DFT results

When Al3InSb4 (#215) is calculated with r2SCAN, the unit cell dimension a is 6.272 Å.

When a (110) film of BaCl2 (about 10 Å thick) is calculated with PBE, the unit cell dimension a is 5.224 Å, the b is 7.387 Å, the avg. NN distance rNN is 3.082 Å and the out-of-plane distance between the outermost atoms is 7.908 Å.

We ran r2SCAN on cadmium incorporated on the aluminum sublattice (Cd_Al) (6-fold site) in Al4GeO8 (#12) (on 1 of 8 sublattice sites) and found that its unit cell dimension a is 12.04 Å, its b is 2.966 Å, its c-axis lattice parameter is 9.291 Å, its average nearest-neighbor distance at the 6-coordinate dopant site is 2.179 Å and its volume change per atom is 5.977 %.

When VTaS4 (#65) is calculated with PBEsol, the unit cell dimension a is 8.185 Å, the b is 8.269 Å, the c-axis lattice parameter is 3.240 Å, the density is 5.453 g/cm3, the avg. NN distance rNN is 2.338 Å and the mean interatomic distance between tantalum and its 6 nearest neighbouring atoms is 2.416 Å.

We ran r2SCAN on In2PSb (#156) and found that its unit cell dimension a is 4.392 Å, its c-axis lattice parameter is 7.259 Å, its density is 5.237 g/cm3, its avg. NN distance rNN is 2.635 Å and its minimum interatomic distance is 2.565 Å.

When phosphorus incorporated on the silicon sublattice (P_Si) (site 7 of 8) in GeSi2 (#156) (with 3.12% phosphorus) is calculated with PBEsol, the unit cell dimension a is 3.905 Å, the c-axis lattice parameter is 18.99 Å, the average nearest-neighbor distance at the 4-coordinate dopant site is 2.364 Å and the volume change per atom is -0.465 %.

When a (001) film of AgCl (about 11 Å thick) is calculated with r2SCAN, the unit cell dimension a is 3.921 Å, the avg. NN distance rNN is 2.740 Å and the out-of-plane distance between the outermost atoms is 8.484 Å.

When Br substituting for I in KNaI2 (R-3m) (1 in 14) is calculated with PBEsol, the unit cell dimension a is 4.697 Å, the c-axis lattice parameter is 23.31 Å, the average nearest-neighbor distance at the 6-coordinate dopant site is 3.218 Å and the volume change per atom is -1.415 %.

When Ba3SrNb2O9 (P-3m1) is calculated with r2SCAN, the unit cell dimension a is 5.958 Å, the c-axis lattice parameter is 7.656 Å, the density is 5.851 g/cm3, the avg. NN distance rNN is 2.173 Å and the mean interatomic distance between niobium and its 3 nearest neighbouring atoms is 1.894 Å.

When manganese incorporated on the chromium sublattice (Mn_Cr) (site 1 of 2) in CrMoN2 (#156) (with 25% manganese) is calculated with LDA, the unit cell dimension a is 2.751 Å, the c-axis lattice parameter is 10.67 Å, the average nearest-neighbor distance at the 6-coordinate dopant site is 2.022 Å and the volume change per atom is 0.144 %.

Experimentally, MgAg2Cd (Fm-3m) has a = 6.639 Å (diffraction). We ran PBEsol on MgAg2Cd (#225) and found that its unit cell dimension a is 6.588 Å.

We ran PBE+D3(BJ) on iron incorporated on the molybdenum sublattice (Fe_Mo) (site 1 of 4) in Mo4S5Se3 (#156) (on 1 of 12 sublattice sites) and found that its unit cell dimension a is 3.189 Å, its c-axis lattice parameter is 24.58 Å, its average nearest-neighbor distance at the 6-coordinate dopant site is 2.368 Å and its volume change per atom is -0.637 %.

We ran PBEsol on Sn substituting for In (site 3 of 4) in In4P3As (R3m) (1 in 16) and found that its unit cell dimension a is 4.213 Å, its c-axis lattice parameter is 41.13 Å, its average nearest-neighbor distance at the 4-coordinate dopant site is 2.578 Å and its volume change per atom is 1.019 %.

When CoNiB (#69) is calculated with r2SCAN, the unit cell dimension a is 4.189 Å, the b is 6.938 Å, the c-axis lattice parameter is 7.093 Å, the density is 8.278 g/cm3, the avg. NN distance rNN is 2.113 Å and the mean interatomic distance between cobalt and its 15 nearest neighbouring atoms is 2.452 Å.

We ran PBE on germanium incorporated on the aluminum sublattice (Ge_Al) (site 3 of 4) in TiTaAl4 (#38) (on 1 of 24 sublattice sites) and found that its unit cell dimension a is 3.990 Å, its b is 3.922 Å, its c-axis lattice parameter is 12.31 Å, its average nearest-neighbor distance at the 12-coordinate dopant site is 2.862 Å and its volume change per atom is -0.024 %.

When sulfur incorporated on the nitrogen sublattice (S_N) (site 1 of 3) in Hf6CN5 (#164) (on 1 of 15 sublattice sites) is calculated with PBE, the unit cell dimension a is 3.251 Å, the c-axis lattice parameter is 15.90 Å, the average nearest-neighbor distance at the 6-coordinate dopant site is 2.499 Å and the volume change per atom is 2.638 %.

We ran PBE on SnSi4Ge5 (Imm2) and found that its unit cell dimension a is 4.043 Å, its b is 20.24 Å, its c-axis lattice parameter is 5.725 Å, its density is 4.212 g/cm3, its avg. NN distance rNN is 2.448 Å and its mean interatomic distance between germanium and its 4 nearest neighbouring atoms is 2.481 Å.

In the lab, Zr3Ga2 (P4/mbm) shows a = 7.349, c = 3.692 Å (diffraction). When Zr3Ga2 (#127) is calculated with PBEsol, the unit cell dimension a is 7.266 Å, the c-axis lattice parameter is 3.667 Å, the density is 7.087 g/cm3, the avg. NN distance rNN is 2.689 Å and the minimum interatomic distance is 2.525 Å.

When Ta2NbN3 (#174) is calculated with PBE, the unit cell dimension a is 5.235 Å and the c-axis lattice parameter is 2.922 Å.

We ran PBEsol on In2GaAlN4 (I-4) and found that its unit cell dimension a is 4.732 Å and its c-axis lattice parameter is 9.280 Å.

We ran PBEsol on niobium incorporated on the hafnium sublattice (Nb_Hf) in HfZrGeTiO8 (#82) (on 1 of 4 sublattice sites) and found that its unit cell dimension a is 4.901 Å, its c-axis lattice parameter is 10.39 Å, its average nearest-neighbor distance at the 8-coordinate dopant site is 2.157 Å and its volume change per atom is -0.477 %.

We ran PBEsol on VCr2O6 (P42/mnm) and found that its unit cell dimension a is 4.457 Å and its c-axis lattice parameter is 8.563 Å.

When a Zn atom occupying a B lattice site (next to 2 P and 2 Sb) in AlB3P2Sb2 (Cmm2, orthorhombic) (substitution level 1/12) is calculated with r2SCAN, the unit cell dimension a is 7.204 Å, the b is 7.391 Å, the c-axis lattice parameter is 5.244 Å, the average nearest-neighbor distance at the 4-coordinate dopant site is 2.454 Å and the volume change per atom is 2.325 %.

When InGa3O6 (#146) is calculated with LDA, the unit cell dimension a is 5.090 Å and the c-axis lattice parameter is 13.56 Å.